At the r2SCAN with HSE06 band edges level, Li at an interstitial site in PtNa₂H₆ [Fm3̄m] shows an unpaired electron count at charge +1 of 0.00 and an unpaired electron count at charge 0 of 1.

According to r2SCAN with HSE06 band edges, N on S's site in ZnAl2S4 [Fd-3m] (remark: further charges may be stable) has a zero-phonon transition energy for electron capture by the q = 0 defect of 2.74 eV.

According to DD-RSH-CAM, substitutional N on the Te site in Al₂CuAgTe₄ [I4̄] has an E(0/-) - E_VBM of 0.08 eV and an E_CBM - E(0/-) of 2.47 eV.

According to HSE06, substitutional P on the Si site in CdCu₂SiTe₂Se₂ [Fmm2] has an E(+/0) - E_VBM of 0.78 eV, an E_CBM - E(+/0) of 0.40 eV, an E(0/-) - E_VBM of 1.00 eV and an E_CBM - E(0/-) of 0.18 eV.

In experiments on SrTiO3 (cubic perovskite, Pm-3m), the ionisation energy is 7.5 eV ((001) face, photoelectron spectroscopy). At the r²SCAN level, the (011) surface of SrTiO3 [Imma] (ending in SrO2 over Ti, from the bulk band edges) shows a VBM depth below vacuum of 4.98 eV.

At the PBE0 level, the complex formed by an Y-site vacancy and substitutional Hf on the Y site in bixbyite Y₂O₃ (remark: the host may rearrange around Hf_Y–v_Y(+1)) shows an E(+/2-) - E_VBM of 1.94 eV.

According to r²SCAN, the (110) surface of Ag3Sn2Ge3P6 [I-43m] (ending in Ag2Sn2P2 over 2 Ag, from the bulk band edges) has a VBM depth below vacuum of 4.76 eV.

According to r²SCAN, a random alloy of Hf0.733Np0.267N [Fm-3m] has a formation energy of -1.80 eV atom⁻¹.

At the r2SCAN+rVV10 with HSE06 band edges level, Fe on Cd's site in Cd4SeS3 [Pmn21] (site 4b at 0.24 0.66 0.98) shows an E(+/0) - E_VBM of 1.08 eV and an E_CBM - E(+/0) of 0.96 eV.

At the r2SCAN+rVV10 level, a (101)-oriented surface of Bi₃Ca₅O [I4/mcm] (terminated by a half layer of Ca over Bi) shows a specific surface energy of 0.74 J/m2.

According to r²SCAN, the (310) surface of Sc3MgIn2 [C2/m] (ending in Sc3MgIn2 over Sc3MgIn2) has a specific surface energy of 1.13 J/m2.

According to HSE06, the complex formed by a Cu-site vacancy and a Cu-site vacancy in cuprite (Cu₂O) (remark: the host may rearrange around v_Cu–v_Cu(-1)) has a binding energy (positive means attraction) for Fermi level in the middle of the gap of -0.40 eV.

According to r2SCAN with HSE06 band edges, a Ge-site vacancy in Ca₃Ge₂As₄ [P2₁/c] (site 4e at 0.21 0.63 0.03) (remark: further charges may be stable) has an E(2+/0) - E_VBM of 0.38 eV, an E_CBM - E(2+/0) of 0.84 eV, an E(0/3-) - E_VBM of 0.88 eV, an E_CBM - E(0/3-) of 0.34 eV, an E(3-/4-) - E_VBM of 1.08 eV and an E_CBM - E(3-/4-) of 0.14 eV.

At the r2SCAN+U+rVV10 level, ordered TiI₀.₅Br₀.₅Cl [Pmn2₁] shows a vacuum level difference between the two sides of the monolayer of 0.07 eV, a layer thickness between outermost atomic planes of 3.41 angstrom, a relaxation strain of the exfoliated layer of 0.0 %, a layer-to-layer distance in the crystal of 6.51 angstrom and a shortest interlayer contact of 3.84 angstrom.

According to r2SCAN+rVV10, InScBr₄ [C2/m] has a layer thickness between outermost atomic planes of 3.16 angstrom, a layer-to-layer distance in the crystal of 5.93 angstrom and a shortest interlayer contact of 3.67 angstrom.

According to HSE06 on a learned potential's paths, Agᵢ diffusion in Ag₃PS₄ [P4̄3n] (ion charge: 1, path: the easiest) has an Em of 0.13 eV.

At the r²SCAN level, the (20-1) surface of Cu2HgSnTeS3 [Cm] (ending in Sn over HgS2) shows a workfunction of 4.99 eV.

At the PBE0 level, the complex formed by H at an interstitial site and H at an interstitial site in rutile SnO₂ [P4₂/mnm] shows a binding energy (positive means attraction) for Hᵢ⁺ + Hᵢ⁺ → (Hᵢ–Hᵢ)²⁺ of -0.31 eV.

At the r2SCAN with HSE06 band edges level, S on N's site in Hf2ON2 [I4/mmm] shows an E(0/-) - E_VBM of 2.44 eV and an E_CBM - E(0/-) of 0.58 eV.

At the PBE0 level, the complex formed by H at an interstitial site and substitutional Ti on the Hf site in zircon-type HfSiO₄ shows an E(+/0) - E_VBM of 3.71 eV, an E(0/2-) - E_VBM of 5.64 eV and an E(2-/3-) - E_VBM of 6.94 eV.

According to r²SCAN, the (100) surface of MgGaN [P4/nmm] (ending in MgGaN over MgGaN) has a workfunction of 3.63 eV.

At the HSE06 level, the complex formed by N on the B site and B on the N site in h-BN shows a binding energy (positive means attraction) for B_N⁰ + N_B⁺ → (B_N–N_B)⁺ of 5.34 eV, a binding energy (positive means attraction) for B_N⁰ + N_B⁰ → (B_N–N_B)⁰ of 6.88 eV and a binding energy (positive means attraction) for B_N²⁻ + N_B⁰ → (B_N–N_B)²⁻ of 8.75 eV.

According to HSE06, a (101̄2)-oriented surface of Sr₃Te₂Se [P3̄m1] (terminated by Sr₃Te₂Se over Sr₃Te₂Se, from the bulk band edges) has a VBM depth below vacuum of 4.82 eV.

According to r2SCAN with HSE06 band edges, substitutional N on the O site in alpha-Ga₄GeO₈ (site 4i at 0.11 0 0.7, in the growth that favours it most) has a formation energy (EF = Eg/2) of 2.69 eV.